Calculated properties

## PuIn2 in Fd-3m
LDA results
net magnetic moment: 1.94 μB/atom

## KFeAlH₆ in P312
r2SCAN results
calculated smallest direct gap: 1.746 eV

## fcc Ar in Fm-3m
LDA results
calculated band gap: 8.41 eV
experimental value: band gap = 14.2 eV (exciton series limit in absorption and reflection)

## La₄CuO₇ in C2/m, ε_[100] = -1.6%, uniaxial
r2SCAN results
volume: 15.1 Å³/atom

## Ti₃Ru₄Ir₂Al₃ in P-3m1
r2SCAN results
remark: doubtful: the average over energy may be far from the value at the Fermi level itself, and can even change the other way
density of states within about 0.4 eV of the Fermi level: 0.479 states/eV per atom

## CdZn₃SiO₆ in R3m
SevenNet-l3i5 (machine-learned potential) results
volume: 11.8 Å³/atom

## Ti4C3O in Cmmm
PBEsol+DMFT results
largest lasting moment of a d shell in the paramagnet: 0.052 μB
largest instantaneous moment of a d shell: 1.500 μB
mass enhancement of the quasiparticles: 1.119

## WTeO₆ in P6/mmm
SCAN results
remark: doubtful: it includes the strain energy of another functional's geometry
formation energy: -1.58 eV/atom

## CBrN in P4/nmm, 1 GPa
HSE06+D3 results
lowest optical phonon at the zone centre (negative if imaginary): 63.97 cm⁻¹

## Ni₂Co₅Cu in Cmmm
PET-OMat-S (machine-learned potential) results
bulk modulus: 186 GPa

## SnS₂ (tin disulfide), atomically thin sheet
CHGNet 0.3.0 (machine-learned potential) results
lowest optical phonon at the zone centre (negative if imaginary): 161.0 cm⁻¹

## Nb₃Co₄Ge₄ in Immm
SevenNet-l3i5 (machine-learned potential) results
bulk modulus: 196 GPa

## La6GeSb2 in Amm2
LDA results
density of states within about 0.2 eV of the Fermi level: 1.083 states/eV per atom

## MnFe₃PtNi₃ in Cm
MACE-MPA-0 (machine-learned potential) results
remark: not the ground state
shear modulus (Hill average): 74.85 GPa
Young's modulus (Hill average): 196.2 GPa
Poisson's ratio (Hill average): 0.311
longitudinal speed of sound in a polycrystal: 5.189 km/s
transverse speed of sound in a polycrystal: 2.720 km/s
elastic Debye temperature: 393.7 K

## Sr₂RuZnO₆ in C2/m
CHGNet 0.3.0 (machine-learned potential) results
bulk modulus: 123 GPa

## Ti₈AgPdZn₂ in I4/mmm, ε_[001] = -0.5%, uniaxial
r²SCAN+D3(BJ)-ATM results
calculated band gap: 0.00 eV

## UCr₄C₄ in I4/m
SevenNet-l3i5 (machine-learned potential) results
bulk modulus: 177 GPa

## kyanite (Al₂SiO₅)
PBEsol results
hole mass (harmonic mean over directions): 2.392 m_e

## La₃NiN₃ in P4/mmm
PBEsol results
density of states within about 0.2 eV of the Fermi level: 0.372 states/eV per atom
shear modulus (Hill average): 57.11 GPa
Young's modulus (Hill average): 149.2 GPa
elastic constant C11: 208.2 GPa
elastic constant C12: 88.76 GPa
elastic constant C13: 69.10 GPa

## CrHfPt₆ in P4/mmm
WC results
remark: doubtful: it includes the strain energy of another functional's geometry
formation energy: -0.67 eV/atom

## B2 TiRu in Pm-3m
LDA results
elastic constant C44: 93.02 GPa
Poisson's ratio (Hill average): 0.296
longitudinal speed of sound in a polycrystal: 6.730 km/s
transverse speed of sound in a polycrystal: 3.622 km/s
elastic Debye temperature: 502.1 K

## Na2ZnGeTe4 in I-4
vdW-DF-C09 results
remark: doubtful: it includes the strain energy of another functional's geometry
formation energy: -0.40 eV/atom

## Hf3Si3N8 in C2
HSE06 results
remark: doubtful
hole mass (harmonic mean over directions): 3.457 m_e

## NbAgCu₄ in F-43m
PBEsol results
Poisson's ratio (Hill average): 0.306
longitudinal speed of sound in a polycrystal: 5.404 km/s
transverse speed of sound in a polycrystal: 2.858 km/s
elastic Debye temperature: 403.7 K

## CoTi₂S₄ in C2/m
r2SCAN results
formation energy: -1.31 eV/atom

## Fe₃Ir in P6₃/mmc, biaxially strained by +3% in the (0001) plane
MACE-MPA-0 (machine-learned potential) results
energy relative to the unstrained cell: 12.46 meV/atom
mean in-plane stress, positive in tension: 5.309 GPa

## La₂Ag₂AlInGa₄ in Pmm2
HISS+SOC results
density of states within about 0.2 eV of the Fermi level: 0.182 states/eV per atom

## CrB-type vanadium monoboride in Cmcm, ε_[010] = -1.5%, uniaxial
PET-OMAD-S (machine-learned potential) results
energy relative to the unstrained cell: 3.455 meV/atom
uniaxial stress, positive in tension: -8.558 GPa

## IrCo₅Ni in Cmmm, biaxially strained by +1% in the (100) plane
PBEsol results
net magnetic moment: 1.18 μB/atom

## Pu2Ir in P-62m
PBEsol results
formation energy: -0.50 eV/atom

## IrCo₈ in I4/mmm
AM05 results
density of states within about 0.2 eV of the Fermi level: 1.203 states/eV per atom
spin polarisation near the Fermi level: -53.19 %
largest spin moment on one atom: 1.727 μB

## MgTl₂CdF₆ in P4/mmm
PBEsol results
calculated smallest direct gap: 3.711 eV